Compound & Symmetry & Theory & Atomic volume [Å^3/atom] & experiment \\
\hline
Co$_3$Pt$_2$PdO$_6$ & C2/m & GGA-PBEsol & 10.1 & - \\
AlCoLiNaO$_4$ & Cm & GGA-PBE & 9.1 & - \\
ordered SnS$_{1.25}$Se$_{0.75}$ & Pm & PBE+D3(BJ) & 23.6 & - \\
RuZrTi$_2$O$_8$ & Immm & GGA-PBE & 11.3 & - \\
zinc-blende SiGe & F-43m & GGA-PBEsol & 21.5 & - \\
Sn$_3$CGe$_2$ & P3m1 & GGA-PBE & 25.3 & - \\
TaRhO$_4$ & I4$_1$md & r²SCAN & 11.3 & - \\
Pb2SeTe & R-3m & LDA & 30.5 & - \\
AlGa$_2$P$_3$ & Imm2 & PET-OMAD-S (machine-learned potential) & 20.2 & - \\
GeSb$_2$S$_2$Te$_2$ & R3m & rev-vdW-DF2 & 27.0 & - \\
CoMoSi & F$\bar{4}$3m & SevenNet-0 (machine-learned potential) & 14.1 & - \\
orthorhombic SnPd & - & PET-OMAD-S (machine-learned potential) & 18.9 & volume 18.74 Å³/atom (diffraction) \\
MgGeO$_3$ & C2/m & MACE-MPA-0+D3(BJ) (machine-learned potential) & 10.2 & MgGeO3 (C2/c): volume 10.88 Å³/atom (293 K, diffraction) \\
Bi$_3$Sb$_3$Se$_4$Te$_5$ & Cm & MACE-MPA-0+D3(BJ) (machine-learned potential) & 30.6 & - \\
Al$_3$YO$_6$ & R3 & AM05 & 9.7 & - \\
SnCs$_2$F$_6$ & P$\bar{3}$m1 & GGA-PBEsol & 19.0 & - \\
Ag$_3$Ca$_2$Li & P$\bar{3}$m1 & r²SCAN & 22.9 & - \\
Ga$_2$AlP$_2$As & Imm2 & PET-MAD-S 1.6 (machine-learned potential) & 21.1 & - \\
ordered In$_{0.5}$Ga$_{0.5}$P$_{0.5}$As$_{0.5}$ & Pm & GGA-PBEsol & 23.9 & - \\
In$_2$Sc$_3$YP$_5$N & C2/m & GGA-PBEsol & 18.6 & - \\
TaSnSe4 & P2/m & PBE+D3(BJ) & 24.1 & - \\
ordered Al$_{0.25}$In$_{0.25}$Ga$_{0.5}$Sb$_{0.25}$As$_{0.75}$ & Pm & GGA-PBEsol & 25.5 & - \\
TaHfC$_2$ & R$\bar{3}$m & GGA-PBEsol & 11.5 & - \\
PtK$_2$C$_2$ & P$\bar{3}$m1 & GGA-PBEsol & 23.2 & - \\
PbMgSSe & R3m & PET-OMat-S (machine-learned potential) & 23.8 & - \\
ordered BaI$_{1.25}$Cl$_{0.75}$ & Pm & PET-OMAD-S (machine-learned potential) & 36.5 & - \\
hexagonal BiNa$_3$ & P6$_3$/mmc & GGA-PBEsol & 30.5 & - \\
CaSrNa$_5$P$_3$ & I$\bar{4}$m2 & GGA-PBE & 26.0 & - \\
HfBaTe$_3$ & Pnma & GGA-PBEsol & 33.0 & - \\
Zr$_3$Te$_2$S & R32 & r²SCAN & 22.2 & - \\
Zr$_2$LaNaO$_6$ & Imm2 & r²SCAN & 13.5 & - \\
Pd5Pt3Ge4Si4 & Pm & PET-OMat-S (machine-learned potential) & 16.0 & - \\